Q: What does MACE-MPA-0 (machine-learned potential) give for Hf$_2$SnBa$_3$O$_9$ (#123)?
A: The elastic modulus C$_{44}$ is 87.43 GPa.

Task: estimate the optB88-vdW result for Zn2AsBr (R3m) (remark: doubtful).
Answer: elastic modulus C$_{44}$ 7.90 GPa, Hill-averaged Poisson ratio 0.381, polycrystalline longitudinal sound velocity 3.317 km/s, transverse acoustic velocity v$_T$ in polycrystalline form 1.456 km/s and Debye temperature derived from elastic moduli 164.7 K

In the lab, MgSiN2 (Pna21) shows a Poisson's ratio of 0.246 (powder), a longitudinal speed of sound of 10.33 km/s (polycrystal), a transverse speed of sound of 5.99 km/s (polycrystal) and a Debye temperature of 900 K (polycrystal, from elastic constants).
Task: estimate the SevenNet-l3i5 (machine-learned potential) result for magnesium silicon nitride (#156).
Answer: elastic modulus C$_{44}$ 46.76 GPa, Hill-averaged Poisson ratio 0.317, polycrystalline longitudinal sound velocity 9.151 km/s, transverse acoustic velocity v$_T$ in polycrystalline form 4.739 km/s and Debye temperature derived from elastic moduli 705.7 K

Q: What does SevenNet-0 (machine-learned potential) give for MnNbBaP$_2$ (#119)?
A: The elastic modulus C$_{44}$ is 27.91 GPa.

Task: estimate the SevenNet-0 (machine-learned potential) result for Mo$_2$VN$_3$ (#187).
Answer: elastic modulus C$_{44}$ 60.29 GPa, Hill-averaged Poisson ratio 0.355, polycrystalline longitudinal sound velocity 7.332 km/s, transverse acoustic velocity v$_T$ in polycrystalline form 3.478 km/s and Debye temperature derived from elastic moduli 544.9 K

Task: estimate the MACE-MPA-0 (machine-learned potential) result for NdLaB$_4$C$_4$ (#83).
Answer: elastic modulus C$_{44}$ 67.45 GPa, Hill-averaged Poisson ratio 0.283, polycrystalline longitudinal sound velocity 7.751 km/s, transverse acoustic velocity v$_T$ in polycrystalline form 4.266 km/s and Debye temperature derived from elastic moduli 632.7 K

Task: estimate the SevenNet-l3i5 (machine-learned potential) result for Al$_2$GaInO$_6$ (#146).
Answer: elastic modulus C$_{44}$ 82.66 GPa, Hill-averaged Poisson ratio 0.297, polycrystalline longitudinal sound velocity 7.611 km/s, transverse acoustic velocity v$_T$ in polycrystalline form 4.088 km/s and Debye temperature derived from elastic moduli 628.7 K

Task: estimate the Stillinger-Weber (force field) result for Hg$_2$SeTe (#160).
Answer: elastic modulus C$_{44}$ 14.61 GPa, Hill-averaged Poisson ratio 0.345, polycrystalline longitudinal sound velocity 2.878 km/s, transverse acoustic velocity v$_T$ in polycrystalline form 1.401 km/s and Debye temperature derived from elastic moduli 149.4 K

Task: estimate the PET-MAD-S 1.6 (machine-learned potential) result for GaBP2 (R3m).
Answer: elastic modulus C$_{44}$ 75.56 GPa, Hill-averaged Poisson ratio 0.207, estimated Vickers hardness (empirical correlation) 12.27 GPa, polycrystalline longitudinal sound velocity 7.644 km/s, transverse acoustic velocity v$_T$ in polycrystalline form 4.646 km/s and Debye temperature derived from elastic moduli 610.1 K

Q: What does PET-OMat-S (machine-learned potential) give for CoZrSi$_2$ (#123)?
A: The elastic modulus C$_{44}$ is 65.92 GPa, the Hill-averaged Poisson ratio is 0.322, the polycrystalline longitudinal sound velocity is 5.836 km/s, the transverse acoustic velocity v$_T$ in polycrystalline form is 2.992 km/s and the Debye temperature derived from elastic moduli is 411.1 K.

Q: What does PET-OMAD-S (machine-learned potential) give for NbP (P63/mmc)?
A: The elastic modulus C$_{44}$ is 196.4 GPa, the Hill-averaged Poisson ratio is 0.256, the polycrystalline longitudinal sound velocity is 6.934 km/s, the transverse acoustic velocity v$_T$ in polycrystalline form is 3.973 km/s and the Debye temperature derived from elastic moduli is 526.3 K.

In the lab, unstrained Mg3Sb2 (P-3m1) shows a longitudinal speed of sound of 3.794 km/s (polycrystal, resonant ultrasound spectroscopy), a transverse speed of sound of 1.98 km/s and a Debye temperature of 241 K (single crystal, calorimetric, T^3 term of low-temperature heat capacity).
Task: estimate the BLYP+D3(BJ) result for Mg3Sb2 (P-3m1) (on the lattice of Mg3Bi2).
Answer: elastic modulus C$_{44}$ 11.53 GPa, Hill-averaged Poisson ratio 0.317, polycrystalline longitudinal sound velocity 3.688 km/s, transverse acoustic velocity v$_T$ in polycrystalline form 1.911 km/s and Debye temperature derived from elastic moduli 212.7 K

Task: estimate the DFT-PBEsol result for GaIn$_2$Sb$_3$ (#119) (remark: doubtful).
Answer: elastic modulus C$_{44}$ 28.99 GPa, Hill-averaged Poisson ratio 0.294, estimated Vickers hardness (empirical correlation) 3.268 GPa, polycrystalline longitudinal sound velocity 3.623 km/s, transverse acoustic velocity v$_T$ in polycrystalline form 1.958 km/s and Debye temperature derived from elastic moduli 203.7 K

Q: What does PET-OMat-S (machine-learned potential) give for InAlPSb (R3m) (on the lattice of InGaPSb)?
A: The elastic modulus C$_{44}$ is 25.20 GPa, the Hill-averaged Poisson ratio is 0.268, the polycrystalline longitudinal sound velocity is 4.607 km/s, the transverse acoustic velocity v$_T$ in polycrystalline form is 2.594 km/s and the Debye temperature derived from elastic moduli is 282.4 K.

Task: estimate the PET-MAD-S 1.6 (machine-learned potential) result for AuInSb$_2$ (#115) (on the lattice of InGaSb2).
Answer: elastic modulus C$_{44}$ 7.10 GPa, Hill-averaged Poisson ratio 0.470, polycrystalline longitudinal sound velocity 2.739 km/s, transverse acoustic velocity v$_T$ in polycrystalline form 0.653 km/s and Debye temperature derived from elastic moduli 69.99 K

Task: estimate the SevenNet-l3i5 (machine-learned potential) result for Sn$_2$ZnCdO$_6$ (#146).
Answer: elastic modulus C$_{44}$ 20.72 GPa, Hill-averaged Poisson ratio 0.370, polycrystalline longitudinal sound velocity 5.185 km/s, transverse acoustic velocity v$_T$ in polycrystalline form 2.357 km/s and Debye temperature derived from elastic moduli 338.8 K